Within EDIP (force field), 2H-Si (P = 4 GPa) is found to have a V/N of 19 Å³/atom. Experiment gives Si (Fd-3m) at ambient pressure a volume of 20.02 Å³/atom (300 K, diffraction).
Within SevenNet-l3i5 (machine-learned potential), CuZn2O3 (space group I4/mmm) is found to have a V/N of 10 Å³/atom.
Within PET-MAD-S 1.6 (machine-learned potential), TiSiC2 (space group P3m1) is found to have a V/N of 12 Å³/atom.
In2NAs (space group P-4m2) was studied in TPSS, where its V/N equals 22 Å³/atom.
Within PBEsol, cubic BP (uniaxial [111] strain of -1%) is found to have a V/N of 11 Å³/atom. In the lab, unstrained BP (F-43m) shows a volume of 11.77 Å³/atom (diffraction).
rock-salt YAs (space group Fm-3m) was studied in r2SCAN, where its V/N equals 25 Å³/atom. As measured, it has a volume of 24.21 Å³/atom (diffraction).
Within PBEsol, PtCuAl2 (space group P3m1) is found to have a V/N of 14 Å³/atom.
wurtzite ZnS (space group P63mc) (-1% biaxial strain in the (11-20) plane) was studied in PBEsol, where its V/N equals 19 Å³/atom. Experiment gives unstrained ZnS (P63mc) a volume of 19.81 Å³/atom (diffraction).
Within PET-OMAD-S (machine-learned potential), wurtzite InAs is found to have a V/N of 28 Å³/atom. When InAs (F-43m) is measured, the volume is 27.79 Å³/atom (diffraction).
wurtzite BeO (-1% equibiaxial strain in (0001)) was studied in PBEsol, where its V/N equals 7 Å³/atom. In the lab, unstrained BeO (P63mc) shows a volume of 6.90 Å³/atom (diffraction).
Within LDA, NaCl-type ZnSe is found to have a V/N of 18 Å³/atom. When ZnSe (F-43m) is measured, the volume is 22.76 Å³/atom (diffraction).
Within rigid-ion Morse (force field), Mg2GeO4 (space group Fd-3m) (+2.25% equibiaxial strain in (001)) is found to have a V/N of 11 Å³/atom. In the lab, unstrained Mg2GeO4 (Fd-3m) shows a volume of 10.01 Å³/atom (diffraction).
Within PBE, D022 VAl3 (space group I4/mmm) is found to have a V/N of 15 Å³/atom.
FeAs2 (space group Pnnm) (P = 20 GPa) was studied in rev-vdW-DF2, where its V/N equals 14 Å³/atom. Experimentally, FeAs2 (Pnnm) at ambient pressure has a volume of 15.24 Å³/atom (diffraction).
L12 ScAl3 (space group Pm-3m) was studied in PBEsol, where its V/N equals 17 Å³/atom.
Within EAM (force field), L21-TiNi2Al is found to have a V/N of 14 Å³/atom.
Within PET-MAD-S 1.6 (machine-learned potential), 2H-AlN (-0.5% equibiaxial strain in (0001)) is found to have a V/N of 10 Å³/atom. Experiment gives unstrained AlN (P63mc) a volume of 10.43 Å³/atom (diffraction).
rock-salt SrS (space group Fm-3m) was studied in optB86b-vdW, where its V/N equals 27 Å³/atom. Experimentally, SrS (Fm-3m) has a volume of 27.26 Å³/atom (diffraction).
Pt5InP (space group P4/mmm) was studied in LDA, where its V/N equals 15 Å³/atom.
Within LDA, rock-salt TlCl (space group Fm-3m) is found to have a V/N of 30 Å³/atom. Experiment gives TlCl (Pm-3m) a volume of 29.68 Å³/atom (diffraction).
Within PBEsol, rutile SnO2 (space group P42/mnm) (+1.5% biaxial strain in the (001) plane) is found to have a V/N of 12 Å³/atom. In experiments on unstrained SnO2 (P42/mnm), the volume is 11.92 Å³/atom (diffraction).
Within PET-OMat-S (machine-learned potential), Ni3InN (space group Pm-3m) is found to have a V/N of 12 Å³/atom.
NiCuAl2 (space group P4/mmm) was studied in PBEsol, where its V/N equals 12 Å³/atom.
3C-SiC (space group F-43m) was studied in Tersoff (force field), where its V/N equals 10 Å³/atom. Experimentally, SiC (F-43m) has a volume of 10.35 Å³/atom (diffraction).
Within LDA, Li2AuSn (space group F-43m) is found to have a V/N of 16 Å³/atom. Experimentally, it has a volume of 16.68 Å³/atom (diffraction).
InAl3P4 (space group P-4m2) was studied in LDA, where its V/N equals 21 Å³/atom.
CsCl-type YRh was studied in r2SCAN, where its V/N equals 20 Å³/atom. As measured, it has a volume of 19.77 Å³/atom (diffraction).
Within r2SCAN, SrHgO2 (space group R-3m) is found to have a V/N of 20 Å³/atom. As measured, SrHgO2 (P3221) has a volume of 20.14 Å³/atom (diffraction).
Within r2SCAN, NiSi2 (space group Fm-3m) (at 2 GPa) is found to have a V/N of 13 Å³/atom. Experimentally, NiSi2 (Fm-3m) at ambient pressure has a volume of 13.17 Å³/atom (diffraction).
Within PBEsol, α-Mg3Bi2 (space group P-3m1) is found to have a V/N of 28 Å³/atom.
beta-Li3Sb (+0.8% equibiaxial strain in (001)) was studied in LDA, where its V/N equals 17 Å³/atom. Experimentally, unstrained Li3Sb (Fm-3m) has a volume of 17.64 Å³/atom (diffraction).
Within r2SCAN+D3(BJ)-ATM, LaAuGa (space group P63/mmc) is found to have a V/N of 23 Å³/atom.